Computed values

At the B3PW91 level, Al2CuAgO4 in P-6m2 shows a calculated direct gap Eg,dir of 3.972 eV. According to rev-vdW-DF2, VTe3 in P21/m has a density ρ of 6.880 g/cc, an average nearest-neighbor distance ⟨dNN⟩ of 2.741 Å, a lattice constant a of 6.150 Å, a b of 3.554 Å, a length of lattice vector c of 9.913 Å and a conventional-cell β of 104.9 degrees. According to PET-OMat-S (machine-learned potential), TiCoPtAl in F-43m (+1.2% uniaxial strain along [001]) has a cell volume per atom of 14.2 Å3/atom. At the PET-OMat-S (machine-learned potential) level, V2RuNi3 in P4/mmm shows a cell volume per atom of 12.1 Å3/atom. In experiments on C4H6N2S2Sn (Pmmn) at ambient pressure, the volume is 13.92 Å³/atom (174 K, diffraction). According to r2SCAN+rVV10+SOC, C4H6N2S2Sn in Pmmn (at 3 GPa) has a cell volume per atom of 11.7 Å3/atom. At the PBEsol level, Mg3Hg4Se2Te5 in R3m (-1.6% uniaxial strain along [0001]) shows an energy relative to the unstrained structure of 1.253 meV/atom and a uniaxial normal stress (compression negative) of -0.766 GPa. According to HSEsol, AgGe2As3 in Cc has a calculated E_gap of 0.00 eV. According to optB88-vdW, Ca5Ir3S12 in P-62m (+1.6% uniaxial strain along [1-100], other dimensions held) has a DOS near EF (about ±0.4 eV) of 0.702 states/eV per atom.